DFT results

At the DFT-PBE level, eta-Mo3Ni3C shows a volume of 12.0 Å³/atom. According to PET-OMat-S (machine-learned potential), PbCdS2 (space group P3m1) (at 4 GPa) has a volume of 28.2 Å³/atom. According to r²SCAN+rVV10, B2NP (space group P-6m2) has a volume of 13.2 Å³/atom. According to MACE-MPA-0+D3(BJ) (machine-learned potential), AlInGa2O6 (space group R3) has a volume of 10.2 Å³/atom. At the PET-OMAD-S (machine-learned potential) level, In4P2AsSb (space group Pmm2) shows a volume of 28.2 Å³/atom. At the SevenNet-l3i5 (machine-learned potential) level, TaNbSb2O10 (space group Pm) shows a volume of 14.2 Å³/atom. At the DFT-PBEsol level, Ga5Al5C6P2 (space group P3m1) shows a volume of 13.5 Å³/atom. At the r²SCAN+rVV10 level, Ti3AlN4 (space group R-3m) shows a volume of 9.2 Å³/atom. According to MACE-MPA-0 (machine-learned potential), LaAgSb2 (space group P4/nmm) has a volume of 27.1 Å³/atom. At the MACE-MPA-0 (machine-learned potential) level, MgZn2O3 (space group I-4m2) shows a volume of 12.4 Å³/atom. According to DFT-PBEsol, Ca2CdSb (space group Amm2) has a volume of 28.9 Å³/atom. At the PBE+D3(BJ) level, SnGe3Si2N8 (space group Pm) (+1% biaxial strain in the (001) plane) shows a volume of 12.5 Å³/atom. At the DFT-PBE level, TiTaSiGe (space group Pmmm) (+2% biaxial strain in the (001) plane) shows a volume of 16.3 Å³/atom. According to SevenNet-l3i5 (machine-learned potential), SnF2 (space group Fm-3m) has a volume of 17.1 Å³/atom. In experiments on SnF2 (P212121), the volume is 18.11 Å³/atom (diffraction). At the DFT-r2SCAN level, SrMg2Bi2 (space group P-3m1) shows a volume of 32.2 Å³/atom. At the DFT-PBEsol level, Pb3HfNb2O9 (space group Cmmm) (-2% biaxial strain in the (001) plane) shows a volume of 13.0 Å³/atom. According to DFT-PBE, ordered Mg0.5Zn0.5O (space group P3m1) (-1.5% biaxial strain in the (0001) plane) has a volume of 12.1 Å³/atom. At the DFT-PBE level, ZrNb3C4 (space group R-3m) (-3% biaxial strain in the (0001) plane) shows a volume of 11.2 Å³/atom. According to DFT-PBE, Sc2GaAl3N6 (space group C2/m) (C2/m order with 43% unlike pairs) has a volume of 9.8 Å³/atom. At the DFT-PBEsol level, SnSi2O6 (space group C2) (-0.8% biaxial strain in the (001) plane) shows a volume of 14.0 Å³/atom. At the PET-OMat-S (machine-learned potential) level, KSnF3 (space group Pm-3m) shows a volume of 21.1 Å³/atom. In experiments on KSnF3 (P-1), the volume is 19.00 Å³/atom (293 K, diffraction). At the DFT-PBE level, Li2Zn4PtNi (space group R-3m) shows a volume of 13.5 Å³/atom. At the PET-OMAD-S (machine-learned potential) level, SnSi3C2Ge2 (space group Cm) shows a volume of 15.8 Å³/atom. According to PET-OMat-S (machine-learned potential), InBi (space group P4/nmm) has a volume of 31.4 Å³/atom. Experimentally, InBi (P4/nmm) has a volume of 29.88 Å³/atom (diffraction).